formula	space group	system	measured	method	remark	result
SnGeSiS6	Cc	at 3 GPa	-	DFT-r2SCAN	-	theoretical Eg 1.99 eV
cubic ordered AlSb0.75As0.25	#215	-	-	PET-OMAD-S (machine-learned potential)	-	Hill-averaged shear modulus GH 30.57 GPa; Young's modulus (Voigt–Reuss–Hill average) 77.27 GPa; elastic stiffness coefficient c11 82.45 GPa; elastic stiffness coefficient c12 40.58 GPa; elastic stiffness coefficient c44 39.40 GPa
ordered W0.5Mo0.5S2	-	freestanding sheet, uniaxial strain of +2% parallel to the shortest primitive vector, no Poisson relaxation	-	Stillinger-Weber (force field)	-	strain-induced change in total energy 3.980 meV atom⁻¹; in-plane uniaxial stress (+ tensile, − compressive) 2.219 N/m
monoclinic Bi3Se4Br	#12	uniaxial strain ∥ [010]: -1.6%	-	DFT-PBEsol	-	distance from selenium to the furthest atom in its first coordination sphere 2.833 Å; strain averaged over the two transverse directions 0.481 %
wurtzite SiC	-	biaxially strained by +1.5% in the (0001) plane	-	DFT-PBE	-	strain perpendicular to the (0001) plane -0.262 %
TaAg3	Pm-3m	+1.5% uniaxial strain along [111]	-	DFT (LDA)	-	theoretical Eg 0.00 eV
monoclinic Ir2PtNiSi4	#6	-	-	SevenNet-0 (machine-learned potential)	-	volume per atom 14.3 Å³/atom
trigonal Se	P3121	-	smallest direct gap = 1.95 eV (at an unstated temperature)	r2SCAN+rVV10	-	theoretical min. direct gap 1.208 eV
PtAuIn4	R-3m	-	-	DFT-r2SCAN	doubtful: it includes the strain energy of another functional's geometry	enthalpy of formation -0.46 eV atom⁻¹
orthorhombic Zn2AgBiO4	#26	biaxially strained by +3% in the (001) plane	-	DFT-PBEsol	-	distance from oxygen to the furthest atom in its first coordination sphere 2.159 Å; strain perpendicular to the (001) plane -1.872 %
rhombohedral ordered In0.5Ga1.5O3	#148	R-3 ordered phase, 50% dissimilar pairs	-	SevenNet-l3i5 (machine-learned potential)	-	ΔE relative to the R3 configuration 7.911 meV atom⁻¹
rhombohedral MgSnO3	#161	at 5 gigapascals	MgSnO3 (phase not stated): optical gap = 3.38 eV (film, direct allowed, spray-deposited from 1:1 Mg:Sn solution, annealed at 500 C, Tauc plot)	DFT-PBEsol	-	theoretical Eg 2.63 eV